We ran rigid-ion Morse (force field) on ordered Mg0.5Zn0.5O (R3m) (+3% (0001) biaxial strain) and found that its average volume per atom is 12.3 Å³ per atom.
When MgRuSn4 (I4/mcm) (+1.2% (001) biaxial strain) is calculated with PET-OMat-S (machine-learned potential), the average volume per atom is 22.7 Å³ per atom. Experimentally, unstrained MgRuSn4 (I4/mcm) has a volume of 21.21 Å³/atom (diffraction).
We ran MACE-MPA-0 (machine-learned potential) on rock salt MgS and found that its average volume per atom is 17.7 Å³ per atom. Experimentally, MgS (Fm-3m) has a volume of 17.61 Å³/atom (diffraction).
We ran r2SCAN meta-GGA on ordered Mg0.25Zn0.75O (I-42m) and found that its average volume per atom is 11.8 Å³ per atom.